Within revPBE, a sheet of SbAsN2 (biaxial in-plane strain ε = +2.25%) is found to have an electron affinity of 3.0 eV.
Sn2CdPb3S6 [Cmmm] (+1.5% (100) biaxial strain) was studied in GGA-PBEsol, where its energy relative to the unstrained cell equals 4.777 meV/atom and its mean in-plane stress, positive in tension equals 2.114 GPa.
Within GGA-PBE, Au2LaSi2 [I4/mmm] is found to have a volume of 20 Å³ per atom. Experimentally, Au2LaSi2 (I4/mmm) has a volume of 19.15 Å³/atom (diffraction).
Within GGA-PBE, RbF [Fm-3m] is found to have a volume of 23 Å³ per atom. As measured, it has a volume of 22.43 Å³/atom (diffraction).
Within PW91, Nb2TiN3 [C2/m] (C2/m ordering) is found to have a theoretical band gap of 0.0 eV.
Within PBE+U, VNb2TaO10 [Pm] is found to have a mean electron effective mass of 0.98 electron masses.
Within DFT-LDA, SnPbO2 [P4mm] is found to have a hole mass (harmonic mean over directions) of 2.498 m_e.
SiC [P-6m2] was studied in GGA-PBEsol, where its density equals 3.721 g/cm³, its mean distance to the nearest neighbour equals 2.081 Å, its lattice constant a equals 2.837 Å, its lattice constant c equals 2.567 Å and its shortest distance from Si to another atom equals 2.081 Å. Experiment gives SiC (phase not stated) a density of 3.21 g/cm³ (platelets).
Sc2InAlO6 [R3] (-1% biaxial strain in the (0001) plane) was studied in GGA-PBE (remark: doubtful), where its hole mass (harmonic mean over directions) equals 1.562 m_e.
Within GGA-PBEsol, SnSi3O8 [C2/m] is found to have a theoretical band gap of 3.3 eV.
Within r²SCAN, IrMnLa2O6 double perovskite is found to have a largest spin moment on one atom of 4.240 μB.
Si5CGe4 [R3m] (uniaxial [1-100] strain of +2%) was studied in r²SCAN, where its mean transverse strain equals -0.449 %.
V2KCs3F12 [P-4m2] was studied in PBE+U, where its volume equals 21 Å³ per atom.
CrVRbO6 [Imma] (under 2 GPa) was studied in r²SCAN+rVV10, where its theoretical smallest direct gap equals 1.098 eV.
Within GGA-PBE, GeSb2S2Te2 [Imm2] is found to have a formation energy of -0.1 eV per atom.
ZrIrP2 [P4/nmm] was studied in GGA-PBE, where its volume equals 16 Å³ per atom.